First-principles data

Ba4Au3Ge20 (Pm-3n, cubic) by SCAN → E_f -0.43 eV/atom
chalcopyrite ZnSiP2 (I-42d, tetragonal) by PBEsol, at 300 K with vibrations, on the crystal relaxed again in that → atomic volume 18.8 Å^3/atom
tetragonal Mn2B (I4/mcm) by BLYP → atomic volume 9.2 Å^3/atom; vs experiment: volume 9.29 Å³/atom (diffraction)
CsDyZnTe3 (Cmcm, orthorhombic) by revTPSS → atomic volume 36.3 Å^3/atom; vs experiment: volume 35.46 Å³/atom (153 K, diffraction)
Mn15Si26 (I-42d, tetragonal) by DFT (PBEsol) → E_f -0.52 eV/atom
BaTi4O9 (Pmmn, orthorhombic) by PBE0 → static k value 46.2; vs experiment: static permittivity 38 (polycrystal, microwave measurement at 6-7 GHz)
C14 TaMn2 by OFR2 → atomic volume 12.9 Å^3/atom; vs experiment: volume 13.26 Å³/atom (diffraction)
LiFePO4 (Pnma) by LAK → Fe spin moment 3.44 μB; vs experiment: ordered moment 3.93 μB (olivine, single crystal, for Fe, 10 K, single-crystal neutron diffraction)
Na2ZnSn2S6 (Fdd2, orthorhombic) by r2SCAN+D4 → atomic volume 25.4 Å^3/atom; vs experiment: volume 25.28 Å³/atom (293 K, diffraction)
ferroelectric LiTaO3 (R3c) by revPBE → atomic volume 11.1 Å^3/atom; vs experiment: volume 10.57 Å³/atom (293 K, diffraction)
LuSi (Cmcm, orthorhombic) by r2SCAN+D3 → atomic volume 19.5 Å^3/atom
NdFeO3 (Pnma) by optB86b-vdW (remark: 4f moments left out) → Fe spin moment 3.53 μB; vs experiment: ordered moment 4.6 μB (orthorhombic perovskite, for Fe, neutron diffraction)
EuPO4 (P2_1/c, monoclinic) by HSE06 hybrid DFT → isotropic shear modulus 59.5 GPa, isotropic Young's modulus 154 GPa, polycrystalline Poisson's ratio ν 0.290, elastic stiffness constant C11 242 GPa, elastic stiffness constant C12 72.5 GPa, elastic stiffness constant C13 83.6 GPa; vs experiment: shear modulus 62 GPa (polycrystal), Young's modulus 162 GPa (monazite)
rock-salt RbCl by revPBE+D3 → incompressibility 14 GPa; vs experiment: bulk modulus 15.6 GPa (ultrasonic)
orthorhombic GdFeO3 by BEEF-vdW → atomic volume 12.0 Å^3/atom; vs experiment: volume 11.50 Å³/atom (diffraction)
Bi4GeTe7 (P-3m1) by r2SCAN+D3 → lattice parameter a 4.359 Å, cell parameter along the c axis 24.439 Å; vs experiment: a = 4.36 Å (GeSb4Te7 type, trigonal)
CdI2-type CoBr2 by BEEF-vdW, with its ensemble's spread → E_f -0.36 eV/atom; vs experiment: formation enthalpy -55 kcal/mol (CdI2 type)
orthorhombic CsPbBr3 (Pnma, orthorhombic) by B3LYP → atomic volume 43.4 Å^3/atom; vs experiment: volume 39.66 Å³/atom (293 K, diffraction)
rock-salt EuS by HSE06 hybrid DFT (remark: of the electrons alone, at long wavelengths) → index of refraction 2.44, refractive index anisotropy (Δn) 0.000; vs experiment: refractive index 2.43 (at 589 nm)
AuCu3-type UAl3 by rVV10 → U spin moment 2.05 μB
α-Bi2O3, at the r2SCAN geometry by DD-r2SCANH with spin-orbit coupling → calculated bandgap 3.52 eV; vs experiment: band gap 2.8 eV (α, monoclinic)
NiPS3 (C2/m, monoclinic) by LAK (remark: in its own antiferromagnetic order) → net magnetic moment μ 0.00 μB/atom
chalcopyrite AgInTe2 by SCAN → atomic volume 33.5 Å^3/atom; vs experiment: volume 33.02 Å³/atom (diffraction)
pyrochlore Nd2Zr2O7 by HSE06 hybrid DFT (remark: the highest of several) → LO(Γ) frequency 677 cm⁻¹
orthorhombic OsB2 (Pmmn) by vdW-DF3-opt2 → E_f -0.20 eV/atom
monoclinic Ga2S3 by DFT-LDA (remark: without LO-TO splitting) → maximum zone-center phonon frequency (no LO-TO splitting) 398 cm⁻¹; vs experiment: highest zone-centre phonon 411 cm⁻¹ (powder, infrared spectroscopy)
berndtite (SnS2) (P-3m1, trigonal) by r2SCAN meta-GGA → lattice parameter a 3.673 Å, cell parameter along the c axis 6.275 Å; vs experiment: a = 3.651, c = 5.904 Å (hexagonal, single crystal, halogen-free vapor transport, slightly sulfur deficient, X-ray diffraction)
half-Heusler GdPdBi by r2SCAN+D3 → incompressibility 89 GPa
cotunnite-type SnCl2 by PET-MAD (a learned potential that was trained on r2SCAN), at its own relaxed structure and not DFT's → E_f -1.15 eV/atom; vs experiment: formation enthalpy -325.1 kJ/mol (298 K, tabulated standard enthalpy of formation)
bowieite (Rh2S3), at the r2SCAN geometry by B3LYP → calculated bandgap 1.52 eV; vs experiment: band gap 0.8 eV (orthorhombic, thermal gap)
Ca3WO6 (P2_1/c, monoclinic) by optB86b-vdW → calculated minimum vertical gap between the valence and conduction bands 3.39 eV
FeV2O4 (Fd-3m) by BEEF-vdW → E_f -1.96 eV/atom